First-principles data

ZrNi2 (space group Fd-3m), at 6 GPa; PET-OMat-S (machine-learned potential); atomic volume: 13 Å^3/atom; vs lab value: ZrNi2 (Fd-3m) at ambient pressure: volume = 13.78 Å³/atom (diffraction)
Hf3ScTi4Si8 (space group Pm, No. 6); GGA-PBEsol; atomic volume: 16 Å^3/atom
FeCo3 (space group Pmm2), -2% biaxial strain in the (010) plane; GGA-PBE; atomic volume: 11 Å^3/atom
L12 Ni3Ge, pressurized to 2 GPa; GGA-PBEsol; atomic volume: 11 Å^3/atom